DFT results

1. Pb<sub>2</sub>ZrSnO<sub>6</sub> [I4/m, No. 87], at 16 GPa: DFT (PBEsol) hole conductivity effective mass (directional harmonic mean) 0.750 m0
2. ZnSe [P6<sub>3</sub>mc, No. 186], using the ZnS cell parameters: DFT-LDA c<sub>33</sub> 196.1 GPa, c<sub>44</sub> 17.49 GPa
3. zinc-blende BeSe: HSE06 hybrid DFT calculated bandgap energy 3.55 eV [expt.: band gap 4.0 eV]
4. InGaPAs [P3m1], -1.2% biaxial strain in the (0001) plane: DFT (PBEsol) unit-cell parameter a 4.008 Å, c lattice constant 6.782 Å, crystallographic density D<sub>x</sub> 5.113 g/cm3, ⟨d<sub>NN</sub>⟩ 2.459 Å, smallest first-neighbour distance of arsenic 2.446 Å, distance from arsenic to the furthest atom in its first coordination sphere 2.551 Å
5. V5Mn5Si6 [P31m]: r2SCAN meta-GGA (remark: not the ground state; doubtful) total magnetic moment per atom 0.75 μB/atom
6. ordered In<sub>0.5</sub>Ga<sub>0.5</sub>N [Cm, No. 8], ε = +1.5% along [010], all other strain components zero: GFN1-xTB (tight binding) E<sub>strain</sub> 1.441 meV/atom, uniaxial stress (tension positive) 2.038 GPa
7. LuTaCl<sub>8</sub> [P2, No. 3]: PBE+D3(BJ) volume per atom 27.3 Å³ per atom
8. TlCrS<sub>2</sub> [R3m, No. 160]: DFT (PBE) total magnetic moment per atom 0.70 μB/atom [expt.: TlCrS2 (phase not stated): saturation moment per atom 0.497 μB (powder, 3 K)]
9. NbWTa<sub>2</sub>Se<sub>8</sub> [P3m1, No. 156], at 6 GPa: DFT (PBE) (remark: doubtful) density of states within about 0.4 eV of the Fermi energy 0.516 states/eV per atom
10. NbC [P6<sub>3</sub>/mmc, No. 194]: DFT (PBEsol) volume per atom 12.9 Å³ per atom [expt.: NbC (Fm-3m): volume 11.16 Å³/atom (diffraction)]
11. Co2NiSi6 [I4/mmm], +2% uniaxial strain along [100], other dimensions held: DFT-LDA density of states within about 0.2 eV of the Fermi energy 0.241 states/eV per atom, E<sub>strain</sub> 4.942 meV/atom, uniaxial stress (tension positive) 6.135 GPa
12. MgZn7O8 [R3m], -1.5% biaxial strain in the (10-10) plane: DFT-LDA calculated bandgap energy 0.66 eV
13. TiWO<sub>5</sub> [I4mm, No. 107]: DFT (PBEsol) (remark: doubtful: it includes the strain energy of another functional's geometry) heat of formation -2.44 eV/atom
14. Ag<sub>3</sub>IBr<sub>2</sub> [P-3m1, No. 164]: DFT (PBE) volume per atom 26.3 Å³ per atom
15. HfSTe, 2D sheet, in-plane strain: +0.5%, biaxial: DFT (PBE) (remark: doubtful) valence band maximum below the vacuum level 4.77 eV
16. alpha-cristobalite SiO2 [P41212]: PBEsol+D3(BJ) (remark: without LO-TO splitting) highest optical phonon frequency at Γ 1106 cm-1 [expt.: highest zone-centre phonon 1196 cm⁻¹ (powder, infrared spectroscopy)]
17. ordered Cd<sub>0.5</sub>Hg<sub>0.5</sub>InAlO<sub>4</sub> [Pm, No. 6], -2.4% (001) biaxial strain: DFT (PBE) distance from indium to the furthest atom in its first coordination sphere 2.228 Å, strain along the (001) plane normal 2.003 %
18. GeSe, 2D sheet: DFT (PBEsol) ⟨d<sub>NN</sub>⟩ 2.511 Å, vertical height h between the lowest and highest atoms 2.656 Å, unit-cell parameter a 3.934 Å, cell length b 4.066 Å, mean distance d<sub>avg</sub> of the 5 nearest atoms from the Ge site 2.773 Å
19. perovskite SrVO<sub>3</sub>: DFT (PBEsol) (remark: doubtful: the k-mesh, or the interpolation on it, may be too coarse) spin polarization around the Fermi energy 12.02 %, highest spin moment of any atom 0.293 Bohr magnetons
20. antiperovskite Ca3PbO [Pm-3m], +1% uniaxial strain along [110]: r2SCAN+rVV10 (remark: doubtful: the gap is so narrow that the bands may be crossed or inverted) calculated bandgap energy 0.07 eV
21. CsCl-type AlRu: TPSS volume per atom 13.4 Å³ per atom [expt.: volume 13.39 Å³/atom (diffraction)]
22. GeSSe [P6<sub>3</sub>mc, No. 186]: PBE+D3(BJ) heat of formation -0.23 eV/atom
23. NbTiCN [Cm]: DFT (PBEsol) (remark: doubtful: two programs disagree under PBEsol) density of states within about 0.4 eV of the Fermi energy 0.341 states/eV per atom
24. ordered Hf<sub>0.5</sub>Zr<sub>0.25</sub>Ti<sub>0.25</sub>O<sub>2</sub> [I-4, No. 82], +1.2% (100) biaxial strain: r2SCAN+D3(BJ) hole conductivity effective mass (directional harmonic mean) 1.894 m0, E<sub>strain</sub> 2.383 meV/atom, ⟨σ<sub>∥</sub>⟩ (tension positive) 3.060 GPa
25. Co<sub>4</sub>InTl [P-6m2, No. 187]: r2SCAN meta-GGA density of states within about 0.2 eV of the Fermi energy 1.180 states/eV per atom, spin polarization around the Fermi energy -73.21 %, highest spin moment of any atom 1.939 Bohr magnetons
26. SnGe9Si6 [P3m1]: PET-MAD-S 1.6 (machine-learned potential) G<sub>Hill</sub> 42.09 GPa, isotropic Young's modulus in the Voigt–Reuss–Hill (VRH) scheme 105.5 GPa, c<sub>11</sub> 130.9 GPa, c<sub>12</sub> 46.09 GPa, c<sub>13</sub> 33.66 GPa, c<sub>33</sub> 152.3 GPa
27. MnBiSbTe<sub>4</sub>, 2D sheet, in-plane strain: +2.4%, biaxial: PBE+U highest spin moment of any atom 4.594 Bohr magnetons
28. CdZn3S3Se [R3m], +2% biaxial strain in the (0001) plane: HSE06@PBE calculated direct gap E<sub>g</sub>,dir 2.333 eV
29. CSi<sub>5</sub>N<sub>8</sub> [I-4, No. 82]: DFT-LDA average electron effective mass 0.55 m0
30. TaW [Cmmm, No. 65], under uniaxial strain of +3% in the [010] direction: EAM (force field) E<sub>strain</sub> 13.44 meV/atom, uniaxial stress (tension positive) 8.633 GPa
31. La2NiSiSe6 [P4/mmm], on the lattice of La2NiSiS6: DFT (PBEsol) density of states within about 0.2 eV of the Fermi energy 0.382 states/eV per atom
32. CeAg2Ge2 [#139]: AM05 volume per atom 19.5 Å³ per atom [expt.: volume 20.30 Å³/atom (diffraction)]